Simulation summary

When CaIrMnSi2 (I-4m2) is calculated with r²SCAN+rVV10, the total magnetic moment per atom is 0.54 Bohr magnetons per atom.

When LiFeCl6 (P-1) (on the lattice of LiRuCl6) is calculated with optPBE-vdW, the total magnetic moment per atom is 0.00 Bohr magnetons per atom.

We ran r2SCAN meta-GGA on CoIn4 (Ccce) (on the lattice of CoSn4) (remark: doubtful) and found that its total magnetic moment per atom is 0.22 Bohr magnetons per atom.

When B2 CoZr is calculated with r²SCAN+SOC (remark: not the ground state), the total magnetic moment per atom is 0.50 Bohr magnetons per atom.

We ran r²SCAN-L on Fr2RhF5 (P4/mmm) (-1% biaxial strain in the (001) plane) and found that its total magnetic moment per atom is 0.00 Bohr magnetons per atom.

We ran r²SCAN+rVV10 on full-Heusler MnIr$_{2}$Al and found that its total magnetic moment per atom is 1.02 Bohr magnetons per atom.

When RuNiMgGa (F$\bar{4}$3m) (on the lattice of RuNiZnGa) is calculated with LAK, the total magnetic moment per atom is 0.00 Bohr magnetons per atom.

When CuF3 (C2/m) is calculated with HSE06+D3(BJ), the total magnetic moment per atom is 0.50 Bohr magnetons per atom.

We ran HSE12s on Gd$_{3}$ZrO (P$\bar{4}$m2) and found that its total magnetic moment per atom is 0.00 Bohr magnetons per atom.

We ran r2SCAN meta-GGA on Al3W2V (P4/mmm) (on the lattice of Ta3W2V) and found that its total magnetic moment per atom is 0.56 Bohr magnetons per atom.

When CaMnSn (P4/nmm) is calculated with HSE06 hybrid DFT (remark: not the ground state), the total magnetic moment per atom is 1.59 Bohr magnetons per atom.

When NdIrSi$_{3}$ (I4mm) is calculated with PBEsol+SOC, the total magnetic moment per atom is 0.64 Bohr magnetons per atom.

We ran HISS on Ir$_{2}$CoAl$_{3}$ (P4/mmm) and found that its total magnetic moment per atom is 0.15 Bohr magnetons per atom.

When FeCu3C6N6 (P-31m) is calculated with r2SCAN meta-GGA, the total magnetic moment per atom is 0.06 Bohr magnetons per atom.

We ran optPBE-vdW on FePd2Cu (P4/mmm) (+1.5% uniaxial strain along [001]) and found that its total magnetic moment per atom is 0.87 Bohr magnetons per atom.

We ran DFT (PBEsol) on PdFeOTe (P4/nmm) and found that its total magnetic moment per atom is 0.77 Bohr magnetons per atom.

We ran HSE06 hybrid DFT on defect chalcopyrite MnGa$_{2}$Se$_{4}$ (-1.2% biaxial strain in the (001) plane) and found that its total magnetic moment per atom is 0.71 Bohr magnetons per atom.

When CuSeO$_{3}$ (P$\bar{1}$) (at 2 GPa) is calculated with r²SCAN+D3(BJ) (remark: not the ground state), the total magnetic moment per atom is 0.20 Bohr magnetons per atom. Experimentally, CuSeO3 (Pnma) at ambient pressure has a saturation moment per atom of 0.14 μB (powder, magnetometry).

When CuC$_{2}$N$_{2}$O$_{2}$ (P$\bar{1}$) is calculated with TASK (remark: not the ground state), the total magnetic moment per atom is 0.14 Bohr magnetons per atom.

When IrPdO$_{4}$ (Cmmm) is calculated with r2SCAN meta-GGA, the total magnetic moment per atom is 0.20 Bohr magnetons per atom.

We ran HISS on CuSiSO$_{2}$ (Pmc2$_{1}$) (at 4 GPa) (remark: doubtful) and found that its total magnetic moment per atom is 0.20 Bohr magnetons per atom.

When Mn$_{2}$FePd (Pmm2) (at 4 GPa) is calculated with WC, the total magnetic moment per atom is 2.57 Bohr magnetons per atom.

When W$_{2}$MoCr (Fm$\bar{3}$m) (on the lattice of V2MoCr) is calculated with MVS, the total magnetic moment per atom is 0.02 Bohr magnetons per atom.

When Sr$_{2}$CrNbO$_{6}$ (C2/m) (at 6 GPa) is calculated with HSE12 (remark: not the ground state), the total magnetic moment per atom is 0.30 Bohr magnetons per atom.

When gamma′-Ni$_{3}$Al (Pm$\bar{3}$m) (+2% uniaxial strain along [001]) is calculated with r2SCAN meta-GGA, the total magnetic moment per atom is 0.22 Bohr magnetons per atom. Measurements on unstrained Ni3Al (L12, Pm-3m) find a saturation moment per atom of 0.0575 μB.

We ran DFT (PBEsol) on CrGeF6 (R-3) and found that its total magnetic moment per atom is 0.50 Bohr magnetons per atom.

When L12 PtNi3 (Pm-3m) (-1% biaxial strain in the (110) plane) is calculated with MGGAC, the total magnetic moment per atom is 0.71 Bohr magnetons per atom. Measurements on unstrained PtNi3 (Cu3Au type, Pm-3m) find a saturation moment per atom of 0.415 μB (0 K, ordered state).

When MgRuCoSi (F$\bar{4}$3m) (on the lattice of MgRuRhSi) is calculated with SCAN, the total magnetic moment per atom is 0.02 Bohr magnetons per atom.

When Li3CeBi2 (#164) ((10-10) in-plane biaxial strain of +1.5%, no out-of-plane cell relaxation) is calculated with DFT (PBEsol), the total magnetic moment per atom is 0.17 Bohr magnetons per atom.

We ran vdW-DF2 on V$_{2}$TiMoS$_{8}$ (Pmm2) and found that its total magnetic moment per atom is 0.12 Bohr magnetons per atom.

We ran rMS-RPBEl on ZrAl2Mn3 (P4/mmm) and found that its total magnetic moment per atom is 1.50 Bohr magnetons per atom.

We ran OFR2 on MnB2 (P63/mmc) and found that its total magnetic moment per atom is 0.27 Bohr magnetons per atom. As measured, MnB2 (AlB2 type, P6/mmm) has a saturation moment per atom of 0.0633 μB.